When rock-salt MgTe is calculated with PBE+D3(BJ), the calculated smallest direct gap is 2.373 eV. When MgTe (F-43m) is measured, the band gap is 3.67 eV (2 K).

We ran r2SCAN+D3(BJ) on trigonal Te (space group P3121) (+0.75% biaxial strain in the (0001) plane) and found that its lowest optical phonon at the zone centre (negative if imaginary) is 88.90 cm⁻¹.